## In3Ga4AlAs8 [Pm], -1% biaxial strain in the (001) plane
PET-OMat-S (machine-learned potential) results
cell volume per atom: 25.5 Å³/atom

## nickel monosilicide (NiSi) [Pmmn]
DFT-PBE results
cell volume per atom: 11.7 Å³/atom
lab value: NiSi (Pnma): volume 12.10 Å³/atom (diffraction)

## Al₂B₂N₃As [R3m], pressurized to 2 GPa
PBE+D3(BJ) results
cell volume per atom: 10.0 Å³/atom

## Ba2Mn3As2O2 [I-4m2], -3% uniaxial strain along [110]
DFT-PBEsol results
cell volume per atom: 17.9 Å³/atom

## WMoO4 [P-6m2]
PBE+D3(BJ) results
cell volume per atom: 11.5 Å³/atom

## MoNbS₃Se [P3m1], pressurized to 2 GPa
PBE+D3(BJ) results
cell volume per atom: 17.9 Å³/atom

## ScInO3 [Cm]
DFT (LDA) results
cell volume per atom: 12.2 Å³/atom

## TiSiGe [F222]
DFT-r2SCAN results
cell volume per atom: 14.9 Å³/atom

## PdCo₄Fe₅ [P4/mmm], biaxial ε∥ = +0.5%, (001) plane
PET-OMat-S (machine-learned potential) results
cell volume per atom: 12.0 Å³/atom

## Co₄HgCdO₈ [F4̄3m]
CHGNet 0.3.0 (machine-learned potential) results
cell volume per atom: 11.0 Å³/atom

## BiCuH₄ [Cmmm]
DFT-r2SCAN results
cell volume per atom: 11.3 Å³/atom

## GaCuOTe [R3m], pressurized to 2 GPa
DFT-r2SCAN results
cell volume per atom: 15.8 Å³/atom